tetragonal bismuth oxyiodide [P4/nmm, No. 129] by PET-MAD-S 1.6+D3(BJ) (machine-learned potential) → atomic volume 24 Å^3/atom [expt.: volume = 24.34 Å³/atom (295 K, diffraction)]
orthorhombic B2 Fe1 Ni1 [Pmc2₁, No. 26], (010) facet, film thickness 3.9 Å by LDA (remark: doubtful: it includes the strain energy of another functional's geometry) → surface energy 3.3 J/m2
monoclinic Hf1 O15 Pb5 Ti4 [Cm, No. 8], neutral Ti_Pb (site 2 of 5), 25-site supercell by HSE03 (remark: doubtful: the moment doesn't fit the electron count, so bands are partly filled on this k-mesh) → computed max. energy gap near EF 1.228 eV, computed energy gap between occupied and unoccupied states 0.000 eV, net spin magnetisation per cell 1 μ_B, largest local spin magnetic moment μ_spin 1.021 μ_B
monoclinic Pt3 S2 Se4 [C2/m, No. 12], (010) facet, film thickness 7.4 Å by PBEsol → mean NN distance 2.388 Å, geometric slab thickness excluding atomic radii 5.706 Å, shortest interatomic distance 2.298 Å